Co3Pt2Ni2 (space group I4/mmm) / GGA-PBE / cell parameter a: 2.653 Å / c: 24.69 Å / mass density: 13.08 g/cm^3 / average nearest-neighbor distance: 2.525 Å
ordered TaGa0.5Al0.5 (space group Pmmm, #47), -1.5% biaxial strain in the (001) plane / GGA-PBEsol / cell parameter a: 2.767 Å / cell length b: 4.071 Å / c: 5.655 Å / mass density: 11.96 g/cm^3 / average nearest-neighbor distance: 2.767 Å / min. Al–1NN distance: 2.767 Å
lanthanum yttrium oxide LaYO3 (space group P3m1, #156) / GGA-PBEsol / cell parameter a: 3.779 Å / c: 5.913 Å / mass density: 6.263 g/cm^3 / average nearest-neighbor distance: 2.305 Å / min. Y–1NN distance: 2.196 Å / distance from yttrium to the furthest atom in its first coordination sphere: 2.225 Å
Sr2BiTaO6 (space group I4/m) / LDA / cell parameter a: 5.796 Å / c: 8.508 Å / mass density: 7.683 g/cm^3 / average nearest-neighbor distance: 2.125 Å
lead tin niobium oxide Pb2SnNb3O9 (space group P-3m1, #164), -0.8% biaxial strain in the (0001) plane / r²SCAN / cell parameter a: 5.702 Å / c: 7.084 Å / mass density: 7.958 g/cm^3 / average nearest-neighbor distance: 2.190 Å / min. Sn–1NN distance: 2.851 Å / distance from tin to the furthest atom in its first coordination sphere: 2.878 Å
TiTaW2 intermetallic (space group P-3m1, #164), +2% uniaxial strain along [11-20] / GGA-PBEsol / cell parameter a: 4.495 Å / c: 10.96 Å / mass density: 15.28 g/cm^3 / average nearest-neighbor distance: 2.694 Å / min. Ta–1NN distance: 2.691 Å / distance from tantalum to the furthest atom in its first coordination sphere: 3.197 Å
GeSe2 (space group I-42d), +1.5% uniaxial strain along [001] / GGA-PBE / cell parameter a: 5.993 Å / c: 9.796 Å / mass density: 4.353 g/cm^3 / average nearest-neighbor distance: 2.403 Å / min. Se–1NN distance: 2.403 Å / distance from selenium to the furthest atom in its first coordination sphere: 2.403 Å; vs experiment: unstrained GeSe2 (I-42d): a = 5.731, c = 9.691 Å (powder X-ray diffraction); unstrained GeSe2 (layered, α-GeS2 type, P21/c): density = 4.39 g/cm³
Dy3LaCo2Al6 (space group P63/mmc) / GGA-PBE / cell parameter a: 8.985 Å / c: 7.140 Å
h-BN (space group P63/mmc, #194), -3% biaxial strain in the (0001) plane / rev-vdW-DF2 / cell parameter a: 2.436 Å / c: 6.551 Å / mass density: 2.447 g/cm^3 / average nearest-neighbor distance: 1.407 Å / min. B–1NN distance: 1.407 Å / distance from boron to the furthest atom in its first coordination sphere: 1.407 Å; vs experiment: unstrained BN (graphite-like, P63/mmc): density = 2.25 g/cm³ (crystal specific gravity); unstrained BN (hexagonal (h-BN), P63/mmc): a = 2.5, c = 6.6 Å
RbLi4La intermetallic (space group P6/mmm, #191), -3% uniaxial strain along [0001] / GGA-PBEsol / cell parameter a: 5.251 Å / c: 8.591 Å / mass density: 2.041 g/cm^3 / average nearest-neighbor distance: 3.271 Å / min. La–1NN distance: 3.393 Å / distance from lanthanum to the furthest atom in its first coordination sphere: 3.393 Å
ordered Sn0.5Si0.5O2 (space group Cmmm, #65) / GGA-PBE / cell parameter a: 6.326 Å / cell length b: 6.503 Å / c: 2.976 Å / mass density: 5.719 g/cm^3 / average nearest-neighbor distance: 1.853 Å / min. Sn–1NN distance: 2.034 Å
IrPtGeSi (space group P21/m, #11), -1.5% uniaxial strain along [010] / GGA-PBEsol / cell parameter a: 5.469 Å / cell length b: 3.560 Å / c: 6.204 Å / mass density: 13.42 g/cm^3 / average nearest-neighbor distance: 2.423 Å / min. Pt–1NN distance: 2.444 Å
WMoO2S2 (space group P-6m2, #187) / PBE+D3(BJ) / cell parameter a: 2.970 Å / c: 11.23 Å / mass density: 7.276 g/cm^3 / average nearest-neighbor distance: 2.232 Å / min. S–1NN distance: 2.377 Å / distance from sulfur to the furthest atom in its first coordination sphere: 2.377 Å
ordered Zr0.75Hf0.25O2 (space group Amm2, #38) / GGA-PBEsol / cell parameter a: 3.579 Å / cell length b: 7.155 Å / c: 10.33 Å / mass density: 7.285 g/cm^3 / average nearest-neighbor distance: 2.071 Å
cotunnite (PbCl2) (space group Pnma), +4.5% biaxial strain in the (001) plane / r²SCAN / cell parameter a: 8.004 Å / cell length b: 4.754 Å / c: 8.808 Å / mass density: 5.511 g/cm^3 / average nearest-neighbor distance: 2.825 Å / min. Pb–1NN distance: 2.772 Å; vs experiment: PbCl2 (Pnma): a = 7.608, b = 4.525, c = 9.03 Å (on the paper's own axes); unstrained PbCl2 (Pnma): density = 5.85 g/cm³ (293 K)
ordered Al0.5In0.5N (space group R3m, #160) / GGA-PBEsol / cell parameter a: 3.301 Å / c: 16.39 Å / mass density: 5.468 g/cm^3 / average nearest-neighbor distance: 1.951 Å / min. In–1NN distance: 2.098 Å / distance from indium to the furthest atom in its first coordination sphere: 2.174 Å
Ga4Sb3Bi (space group P-4m2, #115) / GGA-PBE / cell parameter a: 4.462 Å / c: 12.42 Å / mass density: 5.729 g/cm^3 / average nearest-neighbor distance: 2.711 Å
rhombohedral LaAlO3 (space group R-3c, #167), at 3 GPa / GGA-PBEsol / cell parameter a: 5.326 Å / c: 12.98 Å / mass density: 6.681 g/cm^3 / average nearest-neighbor distance: 2.007 Å; vs experiment: LaAlO3 (pseudocubic perovskite, R-3c) at ambient pressure: density = 6.51 g/cm³ (single crystal, 298 K); LaAlO3 (rhombohedrally distorted perovskite, R-3c) at ambient pressure: a = 3.79 Å (pseudo-cubic cell)
Mg3BiPAs2 (space group P-6m2, #187), at 1.5 GPa / GGA-PBEsol / cell parameter a: 4.593 Å / c: 10.81 Å / mass density: 3.891 g/cm^3 / average nearest-neighbor distance: 2.555 Å / min. P–1NN distance: 2.638 Å / distance from phosphorus to the furthest atom in its first coordination sphere: 2.652 Å
Y2CaSe4 (space group P3m1), at 1.5 GPa / GGA-PBEsol / cell parameter a: 4.757 Å / c: 11.84 Å / mass density: 3.822 g/cm^3 / average nearest-neighbor distance: 2.646 Å / average distance from the Ca site to its first coordination shell: 2.658 Å; vs experiment: Y2CaSe4 (Yb3Se4 type) at ambient pressure: density = 4.47 g/cm³ (X-ray)
Pt2Si (space group P-62m) / r²SCAN / cell parameter a: 6.479 Å / c: 3.615 Å / mass density: 15.86 g/cm^3 / average nearest-neighbor distance: 2.412 Å / min. Pt–1NN distance: 2.366 Å / distance from platinum to the furthest atom in its first coordination sphere: 2.861 Å; vs experiment: a = 6.44, c = 3.573 Å (Fe2P type), density = 16.271 g/cm³ (β, Fe2P type, X-ray density)
barium hafnium hydride BaHfH6 (space group R-3m, #166), at 6 GPa / GGA-PBE / cell parameter a: 3.513 Å / c: 19.36 Å / mass density: 7.747 g/cm^3 / average nearest-neighbor distance: 2.013 Å / min. Hf–1NN distance: 1.937 Å / distance from hafnium to the furthest atom in its first coordination sphere: 2.134 Å
WMoO6 (space group Cmcm), -3% biaxial strain in the (001) plane / GGA-PBEsol / cell parameter a: 7.285 Å / cell length b: 7.705 Å / c: 7.550 Å / mass density: 5.890 g/cm^3 / distance from molybdenum to the furthest atom in its first coordination sphere: 1.911 Å / strain along the (001) plane normal: 1.099 %
GdZnTl intermetallic (space group P63/mmc, #194), +0.8% biaxial strain in the (0001) plane / GGA-PBEsol / cell parameter a: 4.715 Å / c: 7.084 Å / mass density: 10.40 g/cm^3 / average nearest-neighbor distance: 2.897 Å / min. Tl–1NN distance: 2.722 Å / distance from thallium to the furthest atom in its first coordination sphere: 2.722 Å